Calculated properties

Q: What does RS-DDH+SOC give for LaAlSe2 in Pmn21?
A: The calculated smallest direct gap is 1.748 eV.

Q: What does BLYP give for NaGaSTe in Cc (same cell size and shape as AgGaSTe)?
A: The calculated smallest direct gap is 1.662 eV.

Task: estimate the evGW0@PBEsol result for chalcopyrite MgSiN2 (at 20 GPa).
Answer: calculated smallest direct gap 5.170 eV
In experiments on MgSiN2 (Pna21), the smallest direct gap is 6.35 eV (film, optical transmittance).

Task: estimate the r2SCAN+D3(BJ) result for Ga2SeS in R3m (+1% uniaxial strain along [1-100], other dimensions held).
Answer: calculated smallest direct gap 1.532 eV

Q: What does TASK give for ordered ZnS0.25Te0.75 in Cm?
A: The calculated smallest direct gap is 2.093 eV.

Q: What does DD-PBE0 give for TlCdSbCl6 in P312?
A: The calculated smallest direct gap is 4.820 eV.

Task: estimate the mBJ result for Mg4TaVAs6 in Cm.
Answer: calculated smallest direct gap 0.789 eV

Task: estimate the HSE06 result for MgSe in P42/mnm (+3.38% shear strain between [001] and [110]).
Answer: calculated smallest direct gap 3.626 eV
In experiments on unstrained MgSe (zinc blende, F-43m), the band gap is 4.05 eV (300 K).

Task: estimate the HSE06 result for GaAlAsBi in Pmc21 (same cell size and shape as GaAlAsSb).
Answer: calculated smallest direct gap 0.385 eV

Task: estimate the HSE06 result for YHf2TaO8 in I-4m2.
Answer: calculated smallest direct gap 4.720 eV and hole mass (harmonic mean over directions) 1.508 m_e

Task: estimate the HSE06 result for RbNa2H3 in Immm (uniaxially strained by +0.75% along [001]).
Answer: calculated smallest direct gap 4.149 eV, energy relative to the unstrained cell 0.098 meV/atom and uniaxial stress, positive in tension 0.227 GPa

Task: estimate the HSE06 result for GeSi3 in P-3m1.
Answer: calculated smallest direct gap 1.311 eV

Q: What does v2-sregTM give for AgSbTe2 in Pnma?
A: The calculated smallest direct gap is 0.910 eV.

Q: What does PBEsol give for YIn4P5 in I-4m2?
A: The calculated smallest direct gap is 0.808 eV.

Task: estimate the PBEsol result for AlBNP in Pmc21.
Answer: calculated smallest direct gap 0.919 eV

Task: estimate the HSE06 result for BaPbW2O8 in I-4m2.
Answer: calculated smallest direct gap 5.952 eV

Q: What does PBE0 give for Cd2Zn3S4Se in I-4m2 (on the lattice of Mg2Zn3S4Se)?
A: The calculated smallest direct gap is 3.117 eV.

Task: estimate the DD-RSH-CAM result for ordered BeS0.5Se0.5 in I-42d.
Answer: calculated smallest direct gap 4.155 eV

Q: What does HISS give for Sc2In2AlN5 in R3m (on the lattice of Sc2Ga2AlN5)?
A: The calculated smallest direct gap is 4.537 eV.

Q: What does WC give for GaAlBAs3 in P3m1 (at 10 GPa)?
A: The calculated smallest direct gap is 0.460 eV.

Q: What does PBE0 give for ZnSiN2 in R3m (at 5 GPa)?
A: The calculated smallest direct gap is 2.954 eV.

Q: What does PBEsol give for MgZn2O3 in I-4m2 (biaxial ε_∥ = -2%, (001) plane)?
A: The calculated smallest direct gap is 1.379 eV.
As measured, MgZn2O3 (alloy, P63mc) has a band gap of 3.99 eV (film, optical transmission).

Q: What does rVV10 give for SnI3 in C2/m?
A: The calculated smallest direct gap is 1.214 eV.

Task: estimate the HSE06 result for Y2Sc2AlN5 in R3m (uniaxially strained by -1% along [1-100]).
Answer: calculated smallest direct gap 1.989 eV, energy relative to the unstrained cell 1.118 meV/atom and uniaxial stress, positive in tension -3.035 GPa